Calculated properties

crystal  symmetry  system  functional  result  experiment
Y2GaSi2  Immm, orthorhombic  spin-orbit: if heavy  r²SCAN  minimum over directions of the phonon-limited resistivity ρ at 300 K (r2SCAN, with SOC correction if any) 18.59 μΩ cm; resistivity anisotropy ρ_max/ρ_min (r2SCAN, with any spin-orbit correction) 2.75; Ziman resistivity ρe-ph at T = 77 K 3.62 μΩ cm; (1/ρ)(dρ/dT) of the phonon-limited resistivity at 300 K in r2SCAN with any SOC correction 0.378 % per K; r2SCAN Drude scattering time τ of electrons at 300 K, including any SOC correction 9.2 fs; bare plasma frequency from the r2SCAN functional, after any correction for spin-orbit effects 4.40 eV  -
Pd6Ag5Zn  Immm, orthorhombic  -  r²SCAN  minimum over directions of the phonon-limited resistivity ρ at 300 K (r2SCAN, with SOC correction if any) 2.57 μΩ cm  -
fluorite-type nickel disilicide  -  spin-orbit: if heavy  r²SCAN  minimum over directions of the phonon-limited resistivity ρ at 300 K (r2SCAN, with SOC correction if any) 11.69 μΩ cm; resistivity anisotropy ρ_max/ρ_min (r2SCAN, with any spin-orbit correction) 1.00; phonon-limited resistivity at 77 K from the Ziman formula (r2SCAN, including any spin-orbit correction) 1.43 μΩ cm; (1/ρ)(dρ/dT) of the phonon-limited resistivity at 300 K in r2SCAN with any SOC correction 0.391 % per K; electron momentum relaxation time at 300 K (Drude model) 14.6 fs; ħω_p (r²SCAN) 5.36 eV  plasma energy = 4.6 eV (Drude fit to optical constants)
Ca3Ga4C6  P6/mmm  spin-orbit: if heavy  r²SCAN  minimum over directions of the phonon-limited resistivity ρ at 300 K (r2SCAN, with SOC correction if any) 10.98 μΩ cm; resistivity anisotropy ρ_max/ρ_min (r2SCAN, with any spin-orbit correction) 9.23; phonon-limited resistivity at 77 K from the Ziman formula (r2SCAN, including any spin-orbit correction) 2.38 μΩ cm; (1/ρ)(dρ/dT) of the phonon-limited resistivity at 300 K in r2SCAN with any SOC correction 0.414 % per K; r2SCAN Drude scattering time τ of electrons at 300 K, including any SOC correction 23.5 fs; bare plasma frequency from the r2SCAN functional, after any correction for spin-orbit effects 3.65 eV  -
Zr2Al5Si  C2/m  -  r²SCAN  minimum over directions of the phonon-limited resistivity ρ at 300 K (r2SCAN, with SOC correction if any) 10.86 μΩ cm  -
Sc2AlB6  P6/mmm, hexagonal  spin-orbit: if heavy  r²SCAN  minimum over directions of the phonon-limited resistivity ρ at 300 K (r2SCAN, with SOC correction if any) 8.91 μΩ cm; resistivity anisotropy ρ_max/ρ_min (r2SCAN, with any spin-orbit correction) 2.23; phonon-limited resistivity at 77 K from the Ziman formula (r2SCAN, including any spin-orbit correction) 0.40 μΩ cm; temperature coefficient of resistivity (TCR) due to electron-phonon scattering at 300 K 0.559 % per K; r2SCAN Drude scattering time τ of electrons at 300 K, including any SOC correction 16.7 fs; bare plasma frequency from the r2SCAN functional, after any correction for spin-orbit effects 4.55 eV  -
Nb3Mo  Fm-3m, cubic  spin-orbit: if heavy  r²SCAN  minimum over directions of the phonon-limited resistivity ρ at 300 K (r2SCAN, with SOC correction if any) 11.73 μΩ cm; resistivity anisotropy ρ_max/ρ_min (r2SCAN, with any spin-orbit correction) 1.00; phonon-limited resistivity at 77 K from the Ziman formula (r2SCAN, including any spin-orbit correction) 1.72 μΩ cm; (1/ρ)(dρ/dT) of the phonon-limited resistivity at 300 K in r2SCAN with any SOC correction 0.365 % per K; r2SCAN Drude scattering time τ of electrons at 300 K, including any SOC correction 5.6 fs; bare plasma frequency from the r2SCAN functional, after any correction for spin-orbit effects 8.61 eV  -
KBeZn12  Fm-3c  spin-orbit: if heavy  r²SCAN  minimum over directions of the phonon-limited resistivity ρ at 300 K (r2SCAN, with SOC correction if any) 14.67 μΩ cm; resistivity anisotropy ρ_max/ρ_min (r2SCAN, with any spin-orbit correction) 1.00; phonon-limited resistivity at 77 K from the Ziman formula (r2SCAN, including any spin-orbit correction) 2.29 μΩ cm; (1/ρ)(dρ/dT) of the phonon-limited resistivity at 300 K in r2SCAN with any SOC correction 0.365 % per K; r2SCAN Drude scattering time τ of electrons at 300 K, including any SOC correction 28.0 fs; bare plasma frequency from the r2SCAN functional, after any correction for spin-orbit effects 3.45 eV  -
MgTi2N3  Immm, orthorhombic  spin-orbit: if heavy  r²SCAN  minimum over directions of the phonon-limited resistivity ρ at 300 K (r2SCAN, with SOC correction if any) 22.86 μΩ cm; resistivity anisotropy ρ_max/ρ_min (r2SCAN, with any spin-orbit correction) 1.57; phonon-limited resistivity at 77 K from the Ziman formula (r2SCAN, including any spin-orbit correction) 1.41 μΩ cm; temperature coefficient of resistivity (TCR) due to electron-phonon scattering at 300 K 0.473 % per K; r2SCAN Drude scattering time τ of electrons at 300 K, including any SOC correction 8.9 fs; bare plasma frequency from the r2SCAN functional, after any correction for spin-orbit effects 4.57 eV  -
ordered ScGa0.5Al2.5  I4mm, tetragonal  -  r²SCAN  minimum over directions of the phonon-limited resistivity ρ at 300 K (r2SCAN, with SOC correction if any) 12.88 μΩ cm  -
Y3S4  I4/mmm, tetragonal  spin-orbit: if heavy  r²SCAN  minimum over directions of the phonon-limited resistivity ρ at 300 K (r2SCAN, with SOC correction if any) 26.18 μΩ cm; resistivity anisotropy ρ_max/ρ_min (r2SCAN, with any spin-orbit correction) 1.44; phonon-limited resistivity at 77 K from the Ziman formula (r2SCAN, including any spin-orbit correction) 3.69 μΩ cm; (1/ρ)(dρ/dT) of the phonon-limited resistivity at 300 K in r2SCAN with any SOC correction 0.378 % per K; r2SCAN Drude scattering time τ of electrons at 300 K, including any SOC correction 12.5 fs; ħω_p (r²SCAN) 3.67 eV  -
Cu3Ga  Pm-3m, cubic  spin-orbit: if heavy  r²SCAN  minimum over directions of the phonon-limited resistivity ρ at 300 K (r2SCAN, with SOC correction if any) 4.43 μΩ cm; resistivity anisotropy ρ_max/ρ_min (r2SCAN, with any spin-orbit correction) 1.00; phonon-limited resistivity at 77 K from the Ziman formula (r2SCAN, including any spin-orbit correction) 0.75 μΩ cm; (1/ρ)(dρ/dT) of the phonon-limited resistivity at 300 K in r2SCAN with any SOC correction 0.356 % per K; r2SCAN Drude scattering time τ of electrons at 300 K, including any SOC correction 13.8 fs; bare plasma frequency from the r2SCAN functional, after any correction for spin-orbit effects 8.96 eV  -
Cu3Al  P63/mmc  spin-orbit: if heavy  r²SCAN  minimum over directions of the phonon-limited resistivity ρ at 300 K (r2SCAN, with SOC correction if any) 3.32 μΩ cm; resistivity anisotropy ρ_max/ρ_min (r2SCAN, with any spin-orbit correction) 1.48; phonon-limited resistivity at 77 K from the Ziman formula (r2SCAN, including any spin-orbit correction) 0.59 μΩ cm; (1/ρ)(dρ/dT) of the phonon-limited resistivity at 300 K in r2SCAN with any SOC correction 0.372 % per K; r2SCAN Drude scattering time τ of electrons at 300 K, including any SOC correction 17.0 fs; bare plasma frequency from the r2SCAN functional, after any correction for spin-orbit effects 8.23 eV  -
Sc2PS  R-3m, rhombohedral  spin-orbit: if heavy  r²SCAN  minimum over directions of the phonon-limited resistivity ρ at 300 K (r2SCAN, with SOC correction if any) 14.05 μΩ cm; resistivity anisotropy ρ_max/ρ_min (r2SCAN, with any spin-orbit correction) 1.19; phonon-limited resistivity at 77 K from the Ziman formula (r2SCAN, including any spin-orbit correction) 1.33 μΩ cm; (1/ρ)(dρ/dT) of the phonon-limited resistivity at 300 K in r2SCAN with any SOC correction 0.398 % per K; r2SCAN Drude scattering time τ of electrons at 300 K, including any SOC correction 12.9 fs; bare plasma frequency from the r2SCAN functional, after any correction for spin-orbit effects 5.06 eV  -
LiMgTi4N6  Pmmm, orthorhombic  spin-orbit: if heavy  r²SCAN  minimum over directions of the phonon-limited resistivity ρ at 300 K (r2SCAN, with SOC correction if any) 35.83 μΩ cm; resistivity anisotropy ρ_max/ρ_min (r2SCAN, with any spin-orbit correction) 3.06; phonon-limited resistivity at 77 K from the Ziman formula (r2SCAN, including any spin-orbit correction) 2.52 μΩ cm; temperature coefficient of resistivity (TCR) due to electron-phonon scattering at 300 K 0.478 % per K; r2SCAN Drude scattering time τ of electrons at 300 K, including any SOC correction 10.7 fs; bare plasma frequency from the r2SCAN functional, after any correction for spin-orbit effects 3.08 eV  -
Mg2TiAlB8  Pmmm  spin-orbit: if heavy  r²SCAN  minimum over directions of the phonon-limited resistivity ρ at 300 K (r2SCAN, with SOC correction if any) 11.74 μΩ cm; resistivity anisotropy ρ_max/ρ_min (r2SCAN, with any spin-orbit correction) 1.17; phonon-limited resistivity at 77 K from the Ziman formula (r2SCAN, including any spin-orbit correction) 0.36 μΩ cm; (1/ρ)(dρ/dT) of the phonon-limited resistivity at 300 K in r2SCAN with any SOC correction 0.565 % per K; r2SCAN Drude scattering time τ of electrons at 300 K, including any SOC correction 24.8 fs; bare plasma frequency from the r2SCAN functional, after any correction for spin-orbit effects 3.97 eV  -